Calculated properties

GW (G0W0@HSE06) gives tetragonal SrAl2S4 (strontium thioaluminate) (space group I422) (on the lattice of BaAl2S4) a calculated smallest direct gap of 5.490 eV. WC predicts that tetragonal Ge3Si2Sn (space group I-4m2) (+1% uniaxial strain along [001]) has a calculated smallest direct gap of 0.168 eV. Experimentally, SrTe (Fm-3m) has a smallest direct gap of 3.6 eV (optical spectroscopy). GW (G0W0@r2SCAN) predicts that rocksalt strontium telluride has a calculated smallest direct gap of 3.952 eV. r2SCAN0 predicts that trigonal As2Li2NaY (space group P-3m1) has a calculated smallest direct gap of 2.905 eV. DFT-HSE06 gives monoclinic Al5AsGaP5 (space group Cm) (+2% biaxial strain in the (001) plane, other dimensions held) a calculated smallest direct gap of 2.593 eV. DFT-HSE06 gives CdZn3SeTe3 (space group R3m) (at 2 GPa) a calculated smallest direct gap of 1.943 eV. DFT-HSE06 predicts that monoclinic Cu2In2S3Te (space group C2) (+3.6% shear strain between [100] and [010]) has a calculated smallest direct gap of 1.123 eV, an energy relative to the unstrained cell of 3.411 meV/atom and a shear stress of 1.283 GPa. GW (G0W0@r2SCAN) predicts that Y5InN6 (space group P2/m) (+2.4% biaxial strain in the (010) plane, other dimensions held) has a calculated smallest direct gap of 1.307 eV. DD-RSH-CAM+SOC predicts that trigonal AgCl6Cs2Rh (space group P-3m1) (+2% biaxial strain in the (10-10) plane) has a calculated smallest direct gap of 5.376 eV. r2SCAN+D3(BJ) gives trigonal S7SeSn3Zr (space group P3m1) a calculated smallest direct gap of 1.493 eV. DFT-HSE06 predicts that orthorhombic CaO2Pb (space group Pnma) (at 8 GPa) has a calculated smallest direct gap of 3.143 eV. DFT-PBEsol gives YScCO (space group P63mc) (on the lattice of YAlCO) a calculated smallest direct gap of 1.557 eV.